Computed values

- monoclinic Sr23SiO24 (space group Pm, No. 6): r2SCAN ΔEf -2.90 eV per atom
- CaLaAlGeO6 (space group R3): HSE06 computed band gap 5.68 eV
- cubic SnLa3O (space group Pm-3m, No. 221): r2SCAN+rVV10 shear modulus 39 GPa, Young modulus 100 GPa
- wurtzite copper monoiodide: r2SCAN+rVV10 bulk elastic modulus 47 GPa [observed: CuI (F-43m): bulk modulus = 36.6 GPa (powder, high-pressure neutron diffraction)]
- Rh5IrAs3 (space group Amm2), (102) surface: the study of adsorption in BEEF-vdW (on RPBE's structures) σ_BEEF-vdW(ΔE_ads(H)) 0.07 eV, σ_BEEF-vdW(ΔE_ads(S)) 0.28 eV, BEEF-vdW ensemble uncertainty in the adsorption energy difference between H and S 0.27 eV
- rhombohedral CrAuO2 (space group R-3m, No. 166), (01-15)-oriented surface: r2SCAN (remark: may be polar) γ_surf 1.27 J m-2
- tetragonal BiPt2Sm5 (space group I4/mcm, No. 140), (001)-oriented surface: r2SCAN work function Φ 3.62 eV
- FeHfTe (space group F-43m), (110) surface, atoms: as cut: HSE06, as a correction to r2SCAN+rVV10 HSE06 ionization potential 4.21 eV, electron affinity χ calculated with HSE06 2.38 eV
- tetragonal WCu4O5 (space group I4, No. 79), ion: O, by: vacancy, directions: 1: r2SCAN (on a learned potential's structures, which DFT didn't relax again where its forces were small, with any size correction from that potential's own relaxations) (remark: here with no correction for the supercell's size) O vacancy migration barrier along the lowest-energy path 0.90 eV
- rhombohedral diindium trisulfide (space group R-3c, No. 167): PBEsol ΔEf -0.58 eV per atom [observed: In2S3 (I41/amd): formation enthalpy = -355.6 kJ/mol (298 K)]
- tetragonal Al5Co2Zr (space group I4/mmm, No. 139), (101)-oriented surface: r2SCAN work function Φ 4.54 eV
- cubic Nb15GdC16 (space group Im-3m, No. 229): r2SCAN (remark: the magnetic order is undecided) maximum atomic magnetic moment μ_max 6.79 Bohr magnetons, magnetisation μ0M 0.22 T, abs(P(EF)) 2 %, magnetic energy difference ΔE = E_other − EFM (lowest-energy other order) 1 meV per magnetic atom